{"formula": "tetragonal BiOI", "xc": "r2SCAN+D4", "remark": "the highest of several in any direction", "LO(Γ) frequency [cm⁻¹]": 496}
{"formula": "HgCl", "sg": "I4/mmm, tetragonal", "xc": "HSEsol", "remark": "without LO-TO splitting", "highest optical phonon frequency at Γ [cm⁻¹]": 283, "observed": "highest zone-centre phonon = 279 cm⁻¹ (Raman and infrared spectroscopy)"}
{"formula": "TiS₃", "sg": "P2₁/m, monoclinic", "xc": "PBE0", "remark": "without LO-TO splitting", "highest optical phonon frequency at Γ [cm⁻¹]": 595, "observed": "highest zone-centre phonon = 559 cm⁻¹ (Ag diatomic S-S stretch, Raman)"}
{"formula": "Tl2TeI6", "sg": "P21/c", "xc": "optB88-vdW", "formation energy per atom [eV atom⁻¹]": -0.4}
{"formula": "DyVO4", "sg": "I41/amd", "xc": "PBEsol, Reuss's bound at 300 K, on the crystal relaxed again in that", "bulk elastic modulus [GPa]": 136, "observed": "bulk modulus = 140 GPa (from the elastic constants)"}
{"formula": "SnHf₂C MAX phase", "sg": "P6₃/mmc, hexagonal", "xc": "optB86b-vdW", "bulk elastic modulus [GPa]": 147, "observed": "bulk modulus = 169 GPa (MAX phase)"}
{"formula": "CsCl-type CsAu", "sg": "Pm-3m", "xc": "optB86b-vdW", "a [Å]": 4.219, "observed": "a = 4.263 Å (CsCl type)"}
{"formula": "Er₂Ba₃P₄S₁₆", "sg": "Pbcn, orthorhombic", "xc": "r2SCAN0", "a [Å]": 19.223, "b-axis lattice constant [Å]": 10.312, "c-axis lattice parameter [Å]": 12.635, "observed": "a = 19.078, b = 10.241, c = 12.568 Å (293 K, diffraction, on the paper's own axes)"}
{"formula": "NiLa₃", "sg": "Pnma, orthorhombic", "xc": "LAK", "a [Å]": 7.360, "b-axis lattice constant [Å]": 10.689, "c-axis lattice parameter [Å]": 6.863}
{"formula": "B1 ZrN", "xc": "r2SCAN", "formation energy per atom [eV atom⁻¹]": -1.9, "observed": "formation enthalpy = -87 kcal/mol (298 K)"}
{"formula": "Ti₅Ge₃", "sg": "P6₃/mcm, hexagonal", "xc": "vdW-DF3-opt2", "mean atomic volume [Å³/atom]": 16, "observed": "volume = 16.06 Å³/atom (diffraction)"}
{"formula": "Heusler InZrPd₂", "xc": "vdW-DF3-opt2", "a [Å]": 6.573, "observed": "a = 6.536 Å (polycrystal, powder XRD)"}
{"formula": "scheelite-type CaMoO4", "sg": "I41/a", "xc": "r2SCAN", "calculated direct band gap [eV]": 3.79, "observed": "band gap = 4.76 eV (single crystal, optical absorption edge)"}
{"formula": "Sn₂Na₃ClF₆", "sg": "R-3c, rhombohedral", "xc": "MS2", "mean atomic volume [Å³/atom]": 17}
{"formula": "C11b MoSi₂", "xc": "optB88-vdW", "isotropic modulus of rigidity [GPa]": 171, "aggregate Young's modulus [GPa]": 396, "aggregate Poisson's ratio": 0.160, "C11 [GPa]": 378, "C12 [GPa]": 101, "C13 [GPa]": 81.8, "observed": "shear modulus = 164.8 GPa (tetragonal, about 95% dense, 5.991 g/cc), Young's modulus = 421.69 GPa (293 K), Poisson's ratio = 0.17 (298 K, approximate value), C11 = 410 GPa (C11b, single crystal, 0 K values), C12 = 104.2 GPa, C13 = 83.8 GPa"}
{"formula": "honeycomb IrNa₂O₃", "xc": "rVV10", "a [Å]": 5.549, "b-axis lattice constant [Å]": 9.576, "c-axis lattice parameter [Å]": 5.598, "β angle [deg]": 109.65, "observed": "a = 5.427, b = 9.395, c = 5.614 Å (monoclinic honeycomb, single crystal, x-ray diffraction, on the paper's own axes)"}